Calculated properties

According to r²SCANh, Ga3In5Se8 (No. 6) (in the unit cell of In5Ga3S8) has a calculated band gap of 1.07 eV.
According to PBEsol, Au3Co (No. 139) (remark: not the ground state) has a calculated band gap of 0.00 eV.
According to PBEsol+SOC, F6K2NaU (No. 225) (remark: doubtful) has a calculated band gap of 0.00 eV.
At the rMS-RPBEl level, xenon (Xe) (No. 229) shows a calculated band gap of 7.40 eV. As measured, Xe (Fm-3m) has a band gap of 9.33 eV (limit of the j=3/2 exciton series).
According to HSE06, GaH5Na2 (No. 123) (in the unit cell of Na2AlH5) has a calculated band gap of 1.39 eV.
At the r2SCAN level, AsB4N2P (No. 8) (in the unit cell of B4N2PSb) shows a calculated band gap of 0.00 eV.
According to LDA, Hf2In4O12W (No. 1) has a calculated band gap of 0.00 eV.
At the MS-B86bl level, La4Ge2SSe (Cmmm) (at 1 GPa) shows a calculated band gap of 0.00 eV.
According to PBEsol, BrFeO2 (No. 12) has a calculated band gap of 0.00 eV.
According to r²SCAN+D3(BJ), HfVTi3S10 (P3m1) has a calculated band gap of 0.00 eV.
According to evGW0@r²SCAN, ClCsI5Nb (No. 1) (in the unit cell of RbNbI5Cl) has a calculated band gap of 1.85 eV.
At the HSE06 level, CoHfNbSi2 (No. 12) (+3% (010) biaxial strain) shows a calculated band gap of 0.00 eV.
According to r²SCAN+D4, C16H11N3 (No. 2) (3 GPa) has a calculated band gap of 1.73 eV.
At the r2SCAN level, GaN3ScY (No. 44) (7.5 GPa) shows a calculated band gap of 1.32 eV.
According to HSE06, Mo2O8PbSr (No. 82) has a calculated band gap of 4.38 eV.
At the HSE06+D3 level, C10H6S2 (P-1) shows a calculated band gap of 3.35 eV.
At the vdW-DF-C09 level, HfPtS3Te (No. 156) (remark: doubtful: the gap is so narrow that the bands may be crossed or inverted) shows a calculated band gap of 0.03 eV.
According to HSE06, Sb4MnSe8 (R-3m) (+1.6% biaxial strain in the (0001) plane) has a calculated band gap of 0.00 eV.
According to LDA, HNbSSe (No. 160) (-3% [11-20] uniaxial strain) has a calculated band gap of 1.35 eV.
According to HSE06, SeSnTi (No. 129) has a calculated band gap of 0.00 eV.
According to OFR2, AsB4Ga3N6 (No. 160) (in the unit cell of Al3B4N6As) has a calculated band gap of 0.00 eV.
At the DD-RSH-CAM level, SnH2F2 (C2/c) (at 2 GPa) shows a calculated band gap of 7.65 eV.
According to HSE06, AsGa7N3P3 (No. 44) has a calculated band gap of 0.64 eV.
At the HSE06 level, BeHg4Se5 (No. 82) (-0.8% (100) biaxial strain) shows a calculated band gap of 0.59 eV.